Computed values

LaRu2ZnP (P4/nmm), (112) surface
functional: DFT-r2SCAN
work function φ: 4.0 eV

Pd8MgSb2(011) surface (Immm, #71)
functional: DFT-r2SCAN
work function φ: 4.6 eV

Ti7Si16TeO48 (P2, #3)
functional: r2SCANh
volume per atom: 12 Å^3/atom

Cu10MnPdP4O16 (P1, #1)
functional: DFT-r2SCAN
G-modulus: 23 GPa
elastic modulus (E): 62 GPa

Sb2O5 (C2/c)
functional: DFT-HSE06
calculated minimum vertical gap between the valence and conduction bands: 2.82 eV
calculated band gap including spin-orbit coupling: 2.82 eV
density ρ: 6.17 g/cm3
decomposition energy (negative if stable): 29 meV/atom
experimental value: density = 6.7 g/cm³; Sb2O5 (phase not stated): band gap = 3.0 eV (anodic passive film on the metal)

CaBaLi3PN4 (P-1, #2)
functional: DFT-r2SCAN
density ρ: 3.96 g/cm3
decomposition energy (negative if stable): -21 meV/atom
cohesive energy: 4.14 eV atom⁻¹

Al8Ge (I4/mmm, #139)
functional: DFT-r2SCAN
density ρ: 3.30 g/cm3
decomposition energy (negative if stable): 68 meV/atom
cohesive energy: 3.56 eV atom⁻¹
electronic DOS g(E_F): 0.37 per eV per atom

Sc7IrMo8O32 (C2/m)
functional: r2SCAN+U
total magnetic moment per atom: 0.0 μB per atom

MgGa2SiP4 (I-4)
functional: DFT-r2SCAN
density ρ: 3.18 g/cm3
decomposition energy (negative if stable): 43 meV/atom
cohesive energy: 3.68 eV atom⁻¹

Al4La4BaLi10SiO20 (Cm, #8)
functional: an estimate of Ce³⁺'s light (PBEsol ΔSCF and a learned potential's force constants, scaled to measurement)
estimated Ce³⁺ 5d→4f emission energy: 3.04 eV

Han purple (BaCuSi2O6) (I4/mmm, #139)
functional: harmonic phonons (r2SCAN, with PBEsol+U's Born charges)
frequency of the lowest-lying optic mode at the Brillouin-zone centre (r²SCAN, imaginary taken as negative): -24 cm^-1
largest vibrational wavenumber at the Brillouin-zone centre (r2SCAN, LO shift omitted): 1099 cm^-1
lowest cell-doubling phonon frequency (r2SCAN, negative if imaginary): -94 cm^-1
r2SCAN most negative phonon frequency (0 if no imaginary modes): -94 cm^-1
maximum phonon frequency (r2SCAN): 1154 cm^-1

Al3BC (P63/mmc)
functional: DFT-r2SCAN
bulk elastic modulus: 142 GPa

BeRh2O4 (Pnma), (211) surface
functional: DFT-r2SCAN
remark: may be polar
surface energy σ: 2.1 J/m²

BaY3Si4 (Pmmn)
functional: DFT-r2SCAN
volume per atom: 26 Å^3/atom

Al4SiC4(001) surface (I-42m, #121)
functional: DFT-r2SCAN
surface energy σ: 2.1 J/m²

Si4O13P2 (P1, #1)
functional: DFT-r2SCAN
formation energy: -2.7 eV atom⁻¹